We ran MACE-MPA-0 (machine-learned potential) on Ba$_{2}$PbSn$_{3}$O$_{9}$ (P4/mmm) and found that its C$_{44}$ is 79.26 GPa, its Poisson's ratio ν$_{H}$ in the Hill approximation is 0.252, its polycrystalline longitudinal elastic wave velocity v$_{l}$ is 5.686 km s⁻¹, its transverse wave speed c$_{T}$ in a polycrystalline solid is 3.274 km s⁻¹ and its elastic Debye temperature θ$_{D}$ is 444.5 K.
We ran PET-OMat-S (machine-learned potential) on B11 ZrAg (P4/nmm) and found that its C$_{44}$ is 68.17 GPa, its Poisson's ratio ν$_{H}$ in the Hill approximation is 0.302, its polycrystalline longitudinal elastic wave velocity v$_{l}$ is 4.417 km s⁻¹, its transverse wave speed c$_{T}$ in a polycrystalline solid is 2.351 km s⁻¹ and its elastic Debye temperature θ$_{D}$ is 286.8 K.
When antifluorite Ir$_{2}$P is calculated with DFT-PBE, the C$_{44}$ is 38.40 GPa, the Poisson's ratio ν$_{H}$ in the Hill approximation is 0.362, the polycrystalline longitudinal elastic wave velocity v$_{l}$ is 5.006 km s⁻¹, the transverse wave speed c$_{T}$ in a polycrystalline solid is 2.327 km s⁻¹ and the elastic Debye temperature θ$_{D}$ is 319.8 K.
We ran MACE-MPA-0 (machine-learned potential) on InGaNAs (P3m1) and found that its C$_{44}$ is 24.32 GPa.
We ran MACE-MPA-0 (machine-learned potential) on ZnSe (P6$_{3}$mc) (using the ZnS cell parameters) and found that its C$_{44}$ is 15.98 GPa.
When ScInN$_{2}$ (P4/mmm) is calculated with MACE-MPA-0 (machine-learned potential), the C$_{44}$ is 119.7 GPa, the Poisson's ratio ν$_{H}$ in the Hill approximation is 0.237, the polycrystalline longitudinal elastic wave velocity v$_{l}$ is 7.251 km s⁻¹, the transverse wave speed c$_{T}$ in a polycrystalline solid is 4.258 km s⁻¹ and the elastic Debye temperature θ$_{D}$ is 609.5 K.
When Fe$_{5}$Pd$_{2}$PtNi$_{2}$ (P4mm) is calculated with PET-OMat-S (machine-learned potential), the C$_{44}$ is 125.0 GPa, the Poisson's ratio ν$_{H}$ in the Hill approximation is 0.233, the polycrystalline longitudinal elastic wave velocity v$_{l}$ is 5.106 km s⁻¹, the transverse wave speed c$_{T}$ in a polycrystalline solid is 3.014 km s⁻¹ and the elastic Debye temperature θ$_{D}$ is 427.7 K.
We ran PET-OMat-S+D3(BJ) (machine-learned potential) on Ga2Te5 (I4/m) and found that its C$_{44}$ is 19.91 GPa, its Poisson's ratio ν$_{H}$ in the Hill approximation is 0.181, its polycrystalline longitudinal elastic wave velocity v$_{l}$ is 2.882 km s⁻¹, its transverse wave speed c$_{T}$ in a polycrystalline solid is 1.798 km s⁻¹ and its elastic Debye temperature θ$_{D}$ is 189.2 K.
When In$_{2}$GaAlS$_{6}$ (R3) is calculated with MACE-MPA-0 (machine-learned potential), the C$_{44}$ is 11.45 GPa, the Poisson's ratio ν$_{H}$ in the Hill approximation is 0.390, the polycrystalline longitudinal elastic wave velocity v$_{l}$ is 4.708 km s⁻¹, the transverse wave speed c$_{T}$ in a polycrystalline solid is 1.997 km s⁻¹ and the elastic Debye temperature θ$_{D}$ is 246.2 K.
When fcc La (Fm-3m) is calculated with optB88-vdW, the C$_{44}$ is 22.36 GPa, the Poisson's ratio ν$_{H}$ in the Hill approximation is 0.276, the polycrystalline longitudinal elastic wave velocity v$_{l}$ is 2.772 km s⁻¹, the transverse wave speed c$_{T}$ in a polycrystalline solid is 1.541 km s⁻¹ and the elastic Debye temperature θ$_{D}$ is 154.9 K. As measured, it has a C44 of 18 GPa (fcc, single crystal, 298 K, metastable fcc phase), a Poisson's ratio of 0.28 (fcc, polycrystal, derived from measured elastic moduli) and a Debye temperature of 142 K (β, calorimetric, low-temperature limit). As measured, La (hexagonal, P63/mmc) has a longitudinal speed of sound of 2770 m/s (293 K). As measured, La (α, P63/mmc) has a transverse speed of sound of 1540 m/s.
When B2 YZn (Pm-3m) is calculated with DFT-PBEsol, the C$_{44}$ is 47.39 GPa, the Poisson's ratio ν$_{H}$ in the Hill approximation is 0.276, the polycrystalline longitudinal elastic wave velocity v$_{l}$ is 4.399 km s⁻¹, the transverse wave speed c$_{T}$ in a polycrystalline solid is 2.447 km s⁻¹ and the elastic Debye temperature θ$_{D}$ is 290.6 K. In the lab, YZn (Pm-3m) shows a C44 of 47.3 GPa (single crystal, single-crystal measurement) and a Debye temperature of 306.8 K (single crystal, from elastic constants, single-crystal elastic constants).
When ilmenite-type ZnGeO3 (R-3) is calculated with rigid-ion Morse (force field), the C$_{44}$ is 57.18 GPa.
We ran PET-OMat-S (machine-learned potential) on Zn$_{2}$Ga$_{2}$C$_{3}$ (R3m) and found that its C$_{44}$ is 44.47 GPa.
We ran Stillinger-Weber (force field) on CdZnTe2 (P-4m2) and found that its C$_{44}$ is 21.34 GPa, its Poisson's ratio ν$_{H}$ in the Hill approximation is 0.316, its polycrystalline longitudinal elastic wave velocity v$_{l}$ is 3.579 km s⁻¹, its transverse wave speed c$_{T}$ in a polycrystalline solid is 1.855 km s⁻¹ and its elastic Debye temperature θ$_{D}$ is 196.6 K.
We ran MACE-MPA-0 (machine-learned potential) on AuSbSSe (R3m) and found that its C$_{44}$ is 3.06 GPa and its Poisson's ratio ν$_{H}$ in the Hill approximation is 0.431.
When hexagonal-diamond Ge (initial structure: lonsdaleite) is calculated with PET-MAD-S 1.6 (machine-learned potential), the C$_{44}$ is 30.93 GPa, the ΔE relative to P63/mmc is 9.50 meV/atom, the Poisson's ratio ν$_{H}$ in the Hill approximation is 0.237, the hardness (Vickers, empirical estimate) is 5.738 GPa, the polycrystalline longitudinal elastic wave velocity v$_{l}$ is 4.589 km s⁻¹ and the transverse wave speed c$_{T}$ in a polycrystalline solid is 2.694 km s⁻¹. In experiments on Ge (Fd-3m), the Poisson's ratio is 0.27 (298 K), the Knoop hardness is 7.65 GPa and the longitudinal speed of sound is 5.41 km/s. In experiments on Ge (cubic, Fd-3m), the transverse speed of sound is 3.207 km/s (0 K).
When fcc Pd is calculated with DFT-PBEsol, the C$_{44}$ is 75.01 GPa. Measurements on it find a C44 of 71.73 GPa (cubic, single crystal, 300 K).
When NbP (I4$_{1}$md) is calculated with DFT-PBEsol, the C$_{44}$ is 105.2 GPa, the Poisson's ratio ν$_{H}$ in the Hill approximation is 0.268, the polycrystalline longitudinal elastic wave velocity v$_{l}$ is 7.293 km s⁻¹, the transverse wave speed c$_{T}$ in a polycrystalline solid is 4.106 km s⁻¹ and the elastic Debye temperature θ$_{D}$ is 545.1 K. Experiment gives NbP (I41md) a C44 of 109 GPa (tetragonal non-centrosymmetric, single crystal, 77 K, ultrasound pulse-echo).
When ZnHgSeTe (P3m1) is calculated with DFT-PBE, the C$_{44}$ is 14.44 GPa, the Poisson's ratio ν$_{H}$ in the Hill approximation is 0.330, the polycrystalline longitudinal elastic wave velocity v$_{l}$ is 3.057 km s⁻¹, the transverse wave speed c$_{T}$ in a polycrystalline solid is 1.539 km s⁻¹ and the elastic Debye temperature θ$_{D}$ is 165.4 K.
When Sr3ZrTi2O9 (P-3m1) is calculated with rigid-ion Morse (force field), the C$_{44}$ is 88.08 GPa.
When TiCuPtAl (P4mm) is calculated with SevenNet-l3i5 (machine-learned potential), the C$_{44}$ is 60.60 GPa and the Poisson's ratio ν$_{H}$ in the Hill approximation is 0.417.
We ran MACE-MPA-0 (machine-learned potential) on NiC$_{3}$P$_{4}$ (I$\bar{4}$2m) and found that its C$_{44}$ is 23.87 GPa.
We ran PET-MAD-S 1.6 (machine-learned potential) on Cd3Hg3Se2Te4 (P3m1) and found that its C$_{44}$ is 11.49 GPa, its Poisson's ratio ν$_{H}$ in the Hill approximation is 0.356, its polycrystalline longitudinal elastic wave velocity v$_{l}$ is 2.944 km s⁻¹, its transverse wave speed c$_{T}$ in a polycrystalline solid is 1.391 km s⁻¹ and its elastic Debye temperature θ$_{D}$ is 145.0 K.
We ran DFT-PBEsol on diamond-structure Pb and found that its C$_{44}$ is 13.42 GPa, its Poisson's ratio ν$_{H}$ in the Hill approximation is 0.367, its polycrystalline longitudinal elastic wave velocity v$_{l}$ is 2.253 km s⁻¹, its transverse wave speed c$_{T}$ in a polycrystalline solid is 1.032 km s⁻¹ and its elastic Debye temperature θ$_{D}$ is 100.4 K. As measured, Pb (Fm-3m) has a longitudinal speed of sound of 1960 m/s (bulk material), a transverse speed of sound of 700 m/s (293 K) and a Debye temperature of 88 K (approximate value). As measured, Pb (fcc, Fm-3m) has a Poisson's ratio of 0.44.
When K$_{2}$NiO$_{2}$ (I4/mmm) is calculated with DFT-PBEsol, the C$_{44}$ is 12.12 GPa, the highest spin moment of any atom is 1.199 μB, the Poisson's ratio ν$_{H}$ in the Hill approximation is 0.286, the polycrystalline longitudinal elastic wave velocity v$_{l}$ is 4.296 km s⁻¹, the transverse wave speed c$_{T}$ in a polycrystalline solid is 2.353 km s⁻¹ and the elastic Debye temperature θ$_{D}$ is 290.7 K.
When Fe2Ni3Ag3 (P4mm) is calculated with EAM (force field) (remark: doubtful: it relaxed to a cell whose proportions differ from the given one's by over 8%), the C$_{44}$ is 73.28 GPa.
When alpha-Si3N4 (P31c) is calculated with PET-MAD-S 1.6 (machine-learned potential), the C$_{44}$ is 131.4 GPa.
When MoRuSi (F$\bar{4}$3m) is calculated with DFT-PBEsol, the C$_{44}$ is 100.0 GPa, the Poisson's ratio ν$_{H}$ in the Hill approximation is 0.343, the polycrystalline longitudinal elastic wave velocity v$_{l}$ is 6.551 km s⁻¹, the transverse wave speed c$_{T}$ in a polycrystalline solid is 3.204 km s⁻¹ and the elastic Debye temperature θ$_{D}$ is 426.3 K.
When YSi2NbO8 (I-4) is calculated with SevenNet-0+D3(BJ) (machine-learned potential), the C$_{44}$ is 66.87 GPa, the Poisson's ratio ν$_{H}$ in the Hill approximation is 0.309, the polycrystalline longitudinal elastic wave velocity v$_{l}$ is 7.663 km s⁻¹, the transverse wave speed c$_{T}$ in a polycrystalline solid is 4.031 km s⁻¹ and the elastic Debye temperature θ$_{D}$ is 621.1 K.
We ran DFT (LDA) on Ga$_{3}$As$_{2}$Sb (P3m1) and found that its C$_{44}$ is 35.64 GPa, its Poisson's ratio ν$_{H}$ in the Hill approximation is 0.254, its hardness (Vickers, empirical estimate) is 5.828 GPa, its polycrystalline longitudinal elastic wave velocity v$_{l}$ is 4.604 km s⁻¹, its transverse wave speed c$_{T}$ in a polycrystalline solid is 2.643 km s⁻¹ and its elastic Debye temperature θ$_{D}$ is 302.6 K.
We ran DFT (LDA) on spinel ZnSc$_{2}$O$_{4}$ and found that its C$_{44}$ is 93.77 GPa, its Poisson's ratio ν$_{H}$ in the Hill approximation is 0.303, its polycrystalline longitudinal elastic wave velocity v$_{l}$ is 7.888 km s⁻¹, its transverse wave speed c$_{T}$ in a polycrystalline solid is 4.190 km s⁻¹ and its elastic Debye temperature θ$_{D}$ is 618.6 K.
When Cu (Fm-3m) is calculated with DFT-PBE, the C$_{44}$ is 77.67 GPa, the Poisson's ratio ν$_{H}$ in the Hill approximation is 0.338, the polycrystalline longitudinal elastic wave velocity v$_{l}$ is 4.828 km s⁻¹, the transverse wave speed c$_{T}$ in a polycrystalline solid is 2.390 km s⁻¹ and the elastic Debye temperature θ$_{D}$ is 348.8 K. Experimentally, it has a C44 of 75.4 GPa (at room temperature, by averaging published measurements, on single crystals), a Poisson's ratio of 0.34 (fcc, 298 K), a longitudinal speed of sound of 5.01 km/s (298 K), a transverse speed of sound of 2.27 km/s (approximate) and a Debye temperature of 310 K (fcc, X-ray diffraction).